LiMoO2(PO4) (Pbcn): calculated and measured properties

Volume: calculated: r²SCAN 13.33 Å³/atom | experiment: 13.12 Å³/atom (293 K, diffraction)